double perovskite IrZnLa2O6(010) (slab thickness = 8.6 Å) was studied in HSE12s, where its maximum local spin moment equals 0.601 Bohr magnetons.
Within DFT (PBEsol), CsReF<sub>6</sub> [R-3] is found to have a maximum local spin moment of 1.080 Bohr magnetons.
The (1 0 0) surface plane of MoRbPO5Cl [P4/nmm] (slab thickness = 6.5 Å) was studied in DFT-LDA, where its maximum local spin moment equals 0.771 Bohr magnetons.
The (010) surface of Sc2MnNiO6 [P21/c] (8.0 Å film) was studied in HISS (remark: not the ground state), where its maximum local spin moment equals 2.782 Bohr magnetons.
Within DFT (PBEsol), gadolinium pyrogermanate [C2/m] is found to have a maximum local spin moment of 6.858 Bohr magnetons.
Tl<sub>2</sub>MnBrCl<sub>5</sub> [I4mm] was studied in vdW-DF-cx, where its maximum local spin moment equals 2.708 Bohr magnetons.
Experimentally, Gd2Sn2O7 (Fd-3m) has an ordered moment of 6 μB (pyrochlore, for Gd, 0.1 K, powder neutron diffraction). Within DFT (PBEsol), pyrochlore gadolinium stannate is found to have a maximum local spin moment of 6.858 Bohr magnetons.
Within HSE12, KFeAgF<sub>6</sub>(100) [C2] (thickness t = 5.9 Å) is found to have a maximum local spin moment of 4.325 Bohr magnetons.
SrNiF<sub>4</sub> [Cmc2<sub>1</sub>] was studied in r2SCAN+rVV10 (remark: not the ground state), where its maximum local spin moment equals 1.762 Bohr magnetons.
Within PBE0, N substituting for O (site 5 of 7) in BaH2SiP4O14 [P-1] (7.14% N) (remark: doubtful: the result may have an error that comes from the set-up or the analysis) is found to have a maximum local spin moment of 0.245 Bohr magnetons.
CsKMoOF<sub>5</sub> [Imm2] was studied in RS-DDH, where its maximum local spin moment equals 0.921 Bohr magnetons.
A Pb-on-Ga substitution (site 3 of 3) in InGa<sub>3</sub>Al<sub>4</sub>Se<sub>8</sub> [P3m1] (on 1 of 9 sublattice sites) was studied in DD-RSH-CAM, where its maximum local spin moment equals 0.148 Bohr magnetons.
In<sub>2</sub>MnZnF<sub>6</sub> [Fm-3m] was studied in r2SCAN+rVV10, where its maximum local spin moment equals 4.416 Bohr magnetons.
A slab model of the (110) surface of Cs<sub>2</sub>NaTiCl<sub>6</sub> (ca. 11 Å thick, outermost chlorine exchanged for iodine) was studied in DFT (PBEsol), where its maximum local spin moment equals 1.032 Bohr magnetons.
Pt substituting for Zn in ZnO [F-43m] (1 in 16) was studied in mTASK, where its maximum local spin moment equals 1.283 Bohr magnetons.
Within r2SCAN+rVV10, Cu2FeAlO4 [P-3m1] is found to have a maximum local spin moment of 4.003 Bohr magnetons.
Within r2SCAN meta-GGA, PbFCl-type NdSeF is found to have a maximum local spin moment of 3.068 Bohr magnetons.
CuTa2O6 [Imm2] was studied in N12, where its maximum local spin moment equals 0.524 Bohr magnetons.
Within HSE06 hybrid DFT, CdVO<sub>3</sub> [Pnma] is found to have a maximum local spin moment of 0.784 Bohr magnetons.
CsK<sub>2</sub>RhO<sub>2</sub> [I4/mmm] was studied in r2SCAN+D3(BJ)-ATM, where its maximum local spin moment equals 1.177 Bohr magnetons.
NaPrS2 [Fddd] was studied in PBE0, where its maximum local spin moment equals 1.903 Bohr magnetons.
Within r2SCAN+D4, a neutral In vacancy (site 3 of 5) in In2PAs [Pmm2] (32-atom cell) is found to have a maximum local spin moment of 0.304 Bohr magnetons.
KCrO2 [P63/mmc] was studied in r2SCAN meta-GGA (remark: not the ground state), where its maximum local spin moment equals 2.631 Bohr magnetons.
Within r2SCAN meta-GGA, RbIrPoO6 [P312] is found to have a maximum local spin moment of 0.992 Bohr magnetons.